crystal  space group  case  method  remark  result  experimental value
MgSnN2 (magnesium tin nitride)  P3m1, no. 156  neutral nitrogen-site vacancy (next to 1 Mg and 3 Sn), biaxial ε_∥ = -2% on (0001), 36 atoms/cell  r²SCAN+rVV10  -  calculated widest gap near the Fermi level 0.405 eV; calculated gap between filled and empty levels 0.000 eV  undoped MgSnN2 (alloy, Fm-3m): band gap 2.3 eV
NiPS3 (nickel thiophosphate)  -  2D form  DFT (PBE)  not the ground state  ionization energy 5.27 eV  -
CuW(110) surface  P4/mmm, no. 123  14.9 Å thick film  PW91  -  density of states within about 0.2 eV of the Fermi level 0.828 states/eV per atom  -
monoclinic hafnium dioxide(010) surface  -  7.7 Å thick film  HSE06@PBE  -  calculated smallest direct gap 3.347 eV  bulk HfO2 (monoclinic, P21/c): smallest direct gap 5.61 eV (powder, 300 K, diffuse reflectance)
hcp cobalt metal(0001) surface  -  14.1 Å thick film  DFT (PBE)  -  surface energy 2.14 J/m2  Co (β (HCP), P63/mmc): mean surface energy 2.1 J/m²
Ni2AlBi  Pmn21  (100) surface, 7.9 Å film  DFT (PBE)  doubtful: it includes the strain energy of another functional's geometry  surface energy 0.99 J/m2  -
beta-gallium monosulfide  P63/mmc, no. 194  2D form, layer number N = 1  PBE+D3(BJ)  -  cleavage energy 0.28 J/m2  -
Mg2N4SiSn  I-4, no. 82  neutral magnesium-on-silicon antisite defect, periodic cell with 32 atoms  DFT (PBEsol)  -  net spin moment of the cell 1.999 μB; largest spin moment on one atom 0.236 μB  -
cubic strontium disilicide  -  -  r²SCAN+rVV10  -  volume 23.1 Å³/atom  volume 23.04 Å³/atom (diffraction)
Se3TeW2  C2/m, no. 12  -  MACE-MPA-0+D3(BJ) (machine-learned potential)  without LO-TO splitting  top optical phonon 278 cm-1  -
Cu2InLaO4  P-1, no. 2  mercury replacing indium, 1 in every 4 substituted  DFT (r2SCAN)  doubtful  substitution energy 3.28 eV  -
CHfNNb  P4/mmm, no. 123  (001) biaxial strain ε_∥ = +1.5%, ordered-cell indexing  DFT (PBEsol)  -  lattice constant a 3.199 Å; lattice constant c 4.487 Å  -